Formula & Space group & System & measured & Method & Result \\
\hline
gallium indium nitride GaInN₂ & P3m1 & Zn-on-In substitution (ZnIn), site fraction 1/9 & - & LDA & lattice constant a 3.293 Å; lattice constant c 5.442 Å; mean distance from the doped site to its 4 nearest neighbours 1.988 Å; change in volume per atom -1.698 % \\
ZnAu₂SiO₄ & P3̄m1 & P-on-O substitution (PO) (3-fold site), site fraction 1/16 & - & PBE & lattice constant a 2.951 Å; lattice constant c 13.56 Å; mean distance from the doped site to its 3 nearest neighbours 2.251 Å; change in volume per atom -11.57 % \\
lead tin titanium oxide Pb₂SnTiO₆ & R3m & Sb-on-Pb substitution (SbPb) (site 2 of 2), site fraction 1/6 & - & r2SCAN & lattice constant a 5.733 Å; lattice constant c 14.15 Å; mean distance from the doped site to its 3 nearest neighbours 2.049 Å; change in volume per atom 2.528 % \\
titanium niobium aluminum carbide TiNbAlC & P3̄m1 & - & - & r2SCAN & lattice constant a 3.079 Å; lattice constant c 13.86 Å \\
Nb₂SeS₃Br₄ & Cm & - & - & r2SCAN+D3(BJ) & lattice constant a 6.624 Å; lattice constant b 11.46 Å; lattice constant c 6.895 Å; density 4.599 g/cm³; mean distance to the nearest neighbour 2.426 Å; β of the conventional cell 110.1 ° \\
ZrHf₂Se₃Te₃ & P3m1 & - & - & PBE+D3(BJ) & lattice constant a 3.800 Å; lattice constant c 19.12 Å \\
wurtzite-derived ZnSiN₂ & - & - & a = 5.246, b = 6.28, c = 5.022 Å (powder XRD, on the paper's own axes) & PBE & lattice constant a 5.282 Å; lattice constant b 6.305 Å; lattice constant c 5.069 Å \\
indium aluminum phosphide In₃AlP₄ & P3m1 & - & - & PBEsol & lattice constant a 4.075 Å; lattice constant c 13.40 Å; density 4.269 g/cm³; mean distance to the nearest neighbour 2.473 Å; shortest distance between two atoms 2.370 Å \\
Ni2Ge & P63/mmc & - & a = 3.95, c = 5.04 Å (NiAs type) & PBEsol & lattice constant a 3.975 Å; lattice constant c 5.012 Å \\
cubic TaKO₃ & - & - & a = 3.989 Å (cubic perovskite) & r2SCAN & lattice constant a 3.990 Å \\
gallium aluminum antimonide GaAl₃Sb₄ & P4̄m2 & Ge-on-Sb substitution (GeSb) (next to 2 Al and 2 Ga), site fraction 1/16 & - & LDA & lattice constant a 4.292 Å; lattice constant c 12.23 Å; mean distance from the doped site to its 4 nearest neighbours 2.452 Å; change in volume per atom -1.376 % \\
Au5Sn & R32 & Pb substituting for Sn, 1 in 4 & - & PBEsol & lattice constant a 5.080 Å; lattice constant c 14.51 Å; mean distance from the doped site to its 12 nearest neighbours 2.989 Å; change in volume per atom 0.953 % \\
zinc nickel oxide ZnNi₂O₄ & I4₁/a & Ga-on-Zn substitution (GaZn), site fraction 1/4 & - & PBEsol & lattice constant a 5.757 Å; lattice constant c 8.205 Å; mean distance from the doped site to its 4 nearest neighbours 1.878 Å; change in volume per atom 0.147 % \\
indium selenide InSe & - & Ge-on-In substitution (GeIn) in a sheet, site fraction 1/24 & - & r2SCAN & lattice constant a 4.037 Å; height between the outermost atoms 5.339 Å; mean distance from the doped site to its 4 nearest neighbours 2.609 Å; change in area per atom 0.071 % \\
intermetallic YScAuGa & P4̄3m & La-on-Y substitution (LaY), site fraction 1/8 & - & PBEsol & lattice constant a 6.927 Å; mean distance from the doped site to its 8 nearest neighbours 3.107 Å; change in volume per atom 1.149 % \\
Al₃Ga₃As₅Sb & P3m1 & P-on-As substitution (PAs) (site 3 of 5), site fraction 1/15 & - & PBE & lattice constant a 4.096 Å; lattice constant c 20.28 Å; mean distance from the doped site to its 4 nearest neighbours 2.427 Å; change in volume per atom -0.708 % \\